crystal  symmetry  case  method  remark  result  experiment
Ti5Ta4Pt  P4/mmm  -  EAM (force field)  -  wavenumber of the lowest-lying optical phonon at the Brillouin zone centre (negative if imaginary) 54.90 cm⁻¹  -
Cd2Hg2S3Te  Pmmm  -  TM  -  heat of formation -0.27 eV atom⁻¹  -
KInBa2Br6  R3  -  DFT (PBEsol)  -  mean atomic volume 40.9 Å³ per atom  -
Pd3TeSSe4  P3m1  -  MN15-L  -  density of states within about 0.2 eV of the Fermi energy 0.409 states/eV per atom  -
SrP  P63/mmc  started as NiAs type  r2SCAN meta-GGA  -  heat of formation -0.74 eV atom⁻¹  -
NbV5  Cmmm  -1.5% biaxial strain in the (001) plane  r2SCAN meta-GGA  -  longest Nb–X distance (X = first-shell neighbor) 3.084 Å; ε_⊥ (normal to the (001) plane) 1.624 %  -
mercuric oxide  P63mc  -  MACE-MPA-0 (machine-learned potential)  doubtful: it relaxed to a cell whose proportions differ from the given one's by over 8%  mean atomic volume 18.7 Å³ per atom  HgO (Imm2): volume 16.13 Å³/atom (diffraction)
Ni2AgCu5  C2/m  +2% uniaxial strain along [001]  HSE06 hybrid DFT  -  density of states within about 0.2 eV of the Fermi energy 0.247 states/eV per atom; spin polarization around the Fermi energy -13.53 %; maximum atom-resolved spin moment 0.877 μ_B  -